DFT results

CSiO4 (I41md) (+2.4% uniaxial strain along [110], other dimensions held) was studied in r2SCAN, where its electron band mass equals 0.46 m0.
When Si2N2O (Cmc21) is measured, a = 8.891, b = 5.478, c = 4.83 Å (diffraction, on the paper's own axes). When unstrained Si2N2O (Cmc21) is measured, the density is 2.8 g/cm³ (theoretical (fully dense) density). Within PBEsol, disilicon dinitride oxide (Cmc2₁, no. 36) ((001)-plane biaxial strain: -1%) is found to have a lattice parameter a of 8.842 Å, a length of lattice vector b of 5.466 Å, a c-axis length of 4.876 Å, a volumetric mass density of 2.824 g/cm³, a nearest-neighbor distance averaged over all atoms of 1.667 Å and a shortest O–X distance (X in the first shell) of 1.629 Å.